First-principles data

## RuTe2 (ruthenium ditelluride) (No. 205), P = 6 GPa
MACE-MPA-0 (machine-learned potential) results
volume: 21.5 Å³/atom
experimental value: RuTe2 (Pa-3) at ambient pressure: volume 21.75 Å³/atom (diffraction)